DFT results

1. tetragonal silicon(IV) selenide (space group I-42d, No. 122), +1.2% biaxial strain in the (001) plane: DFT (r2SCAN) lattice parameter a 5.957 Å, lattice parameter c 9.033 Å, mass per unit volume 3.855 g/cm3, average nearest-neighbour interatomic distance 2.290 Å, smallest first-neighbour distance of selenium 2.290 Å, maximum first-shell bond length around selenium 2.290 Å [measured: unstrained SiSe2 (Ibam): density = 3.65 g/cm³]
2. SrCd3S4 (space group P4/mmm): PET-OMAD-S (machine-learned potential) ΔH<sub>f</sub> -0.91 eV per atom
3. cubic Cs<sub>2</sub>NaAlF<sub>6</sub> (space group Fm-3m, No. 225): DFT (PBEsol) (remark: doubtful) m<sub>h</sub>* (harmonic average over directions) 4.266 m_e
4. trigonal Hf<sub>2</sub>ZrSe<sub>4</sub>Te<sub>2</sub> (space group P3m1, No. 156): r2SCAN+rVV10 ΔH<sub>f</sub> -1.36 eV per atom
5. monoclinic BaAu<sub>2</sub>Sn<sub>2</sub> (space group P2<sub>1</sub>/m, No. 11): DFT-LDA cell volume per atom 25.1 A^3/atom [measured: BaAu2Sn2 (P4/nmm): volume = 25.76 Å³/atom (273 K, diffraction)]
6. orthorhombic HfZr<sub>2</sub>Pt<sub>3</sub>Sn<sub>3</sub> (space group Amm2, No. 38), on the lattice of HfZr2Pt3Zn3: DFT (r2SCAN) lowest optical phonon frequency at Γ (imaginary shown as negative) -71.43 cm^-1
7. trigonal HfSn<sub>2</sub>Te<sub>6</sub> (space group P-3m1, No. 164): r2SCAN+SOC density of electronic states g(E) within roughly 0.2 eV on either side of the Fermi level 0.240 states/eV per atom
8. tetragonal TaRu<sub>2</sub> (space group I4/mmm, No. 139): DFT (r2SCAN) bulk resistivity × MFP, basal plane 7.106 10⁻¹⁶ Ω m², ρλ along the c-axis 22.36 10⁻¹⁶ Ω m²